Formula; Symmetry; System; Theory; Result; experiment
Sr3SSe2; Immm; (010)-oriented surface, film thickness 6.1 Å; r²SCAN; surface energy γ 0.41 J m-2; -
V3GaC; Cmcm; -; r²SCAN+SOC; mean density of states in a window of roughly ±0.2 eV centred on E_F 0.576 states/eV per atom; -
barium indium oxide Ba2In2O5; P4/mmm; Ge on the In site, 12.5% Ge-doped; r²SCAN; "theoretical maximum bandgap in the neighbourhood of the Fermi energy 0.360 eV; theoretical energy of the lowest unoccupied state relative to the highest occupied state 0.000 eV"; Ba2In2O5 (Ima2): optical gap = 2.94 eV (at an unstated temperature, by diffuse reflectance spectroscopy, on a polycrystal)
La-Ni-In compound LaNi2In; Pmma; Pb on the In site, sublattice concentration 1/8; GGA-PBEsol; substitution energy E_sub 0.23 eV; -
barium indium aluminum telluride BaInAlTe4; P4/nbm; (100)-oriented surface, film thickness 12.8 Å; SevenNet-l3i5 (machine-learned potential); surface energy γ 0.11 J m-2; -
RbSr2O6I; R-3; S on the I site, sublattice concentration 1/4; GGA-PBEsol; "total spin magnetic moment of the cell 1 μB; maximum local spin moment 0.147 μB"; -
YScInAl; P4mm; Ga substituting for In, 1 in 8; GGA-PBEsol; mean density of states in a window of roughly ±0.4 eV centred on E_F 0.595 states/eV per atom; -
Ba-Mg-Zn compound Ba3Mg4Zn4; I-42m; La on the Ba site, sublattice concentration 1/9; r²SCAN+SOC; mean density of states in a window of roughly ±0.4 eV centred on E_F 0.770 states/eV per atom; -